{"compound": "MgZnSiGeO6", "space_group": "R3", "method": "SevenNet-0 (machine-learned potential)", "E_f [eV/atom]": -2.15}
{"compound": "orthorhombic ZnGeN2", "space_group": "Pna21", "method": "PBE+D3", "remark": "doubtful: it includes the strain energy of another functional's geometry", "E_f [eV/atom]": -0.38}
{"compound": "TiW2", "space_group": "Cmmm", "method": "r2SCAN", "E_f [eV/atom]": -0.03}
{"compound": "LiBi8InTe14", "space_group": "P2/m", "method": "r2SCAN+D3(BJ)", "remark": "doubtful: it includes the strain energy of another functional's geometry", "E_f [eV/atom]": -0.32}
{"compound": "Hf2ZrC3", "space_group": "P-3m1", "method": "PBE", "E_f [eV/atom]": -0.98}
{"compound": "LaYGa2O6", "space_group": "R32", "method": "SevenNet-l3i5 (machine-learned potential)", "E_f [eV/atom]": -2.64}
{"compound": "ScBiO2Se", "space_group": "Cmcm", "method": "PBE", "E_f [eV/atom]": -1.87}
{"compound": "MoPt2-type VPt2", "space_group": "Immm", "method": "PBEsol", "E_f [eV/atom]": -0.58, "experiment": "formation enthalpy = -111.6 kJ/mol (direct synthesis calorimetry at 1473 K)"}
{"compound": "In2AlGaO6", "space_group": "R3", "method": "rSCAN", "remark": "doubtful: it includes the strain energy of another functional's geometry", "E_f [eV/atom]": -2.23}
{"compound": "SnPt2Se6", "space_group": "P-3m1", "method": "rev-vdW-DF2", "E_f [eV/atom]": -0.36}
{"compound": "Pb4Hf2ZrSnO12", "space_group": "Amm2", "method": "r2SCAN", "E_f [eV/atom]": -2.45}
{"compound": "InGaAl2As2Sb2", "space_group": "Pm", "method": "PET-OMat-S+D3(BJ) (machine-learned potential)", "E_f [eV/atom]": -0.12}